Computed values

Task: estimate the HSE06 result for paramelaconite (Cu₄O₃) (+1.5% uniaxial deformation along [100], cell otherwise fixed).
Answer: net magnetic moment 0.29 μB per atom

Task: estimate the rev-vdW-DF2 result for Pt₅SSe₈Te in P3m1 (+2.25% biaxial strain parallel to (0001), zero out-of-plane strain).
Answer: calculated band gap 0.00 eV

Task: estimate the LDA result for CdCoO₂ in P4/nmm (remark: not the ground state).
Answer: volume 10.9 Å³ per atom

Q: What does HSE06 give for Ag₃TiF₇ in Cm?
A: The calculated smallest direct gap is 3.205 eV.

Q: What does r²SCAN give for a sheet of TiSn3Se8 (+1.5% uniaxial strain in its plane, at right angles to a shortest lattice vector)?
A: The electron affinity is 5.94 eV.

Task: estimate the HSE06 result for SnPb₂TeO₄Br₂ in Amm2 (biaxial ε∥ = +2.4%, (100) plane).
Answer: mean electron effective mass 0.34 electron masses

Q: What does r²SCAN give for Mn₂Ir₄InAl in P4/mmm?
A: The longitudinal speed of sound in a polycrystal is 4.905 km/s, the transverse speed of sound in a polycrystal is 2.592 km/s and the elastic Debye temperature is 353.4 K.

Q: What does r²SCAN give for Ca₂AuO₂I in R-3m (biaxial ε∥ = -0.75%, (10-10) plane)?
A: The strain normal to the (10-10) plane is 0.584 %.

Q: What does HSE06 give for KNa₂Cl₃ in P-3m1?
A: The volume is 25.4 Å³ per atom.

Q: What does PBEsol give for Nb₂MoIr₃Co₆ in Pmmm (biaxial ε∥ = -1.2%, (001) plane)?
A: The net magnetic moment is 0.00 μB per atom.

Q: What does PBEsol+DMFT give for BaRu2Ge2 in Fddd (+1.5% biaxial strain in the (010) plane)?
A: The calculated band gap is 0.00 eV.

Q: What does HSE06 give for cubic antiperovskite Ca₃GeO in Pm-3m?
A: The calculated smallest direct gap is 0.484 eV.
Experimentally, Ca3GeO (Imma) has an optical gap of 0.8 eV (from a Tauc plot for a direct gap, at room temperature, by diffuse reflectance, on a pressed powder).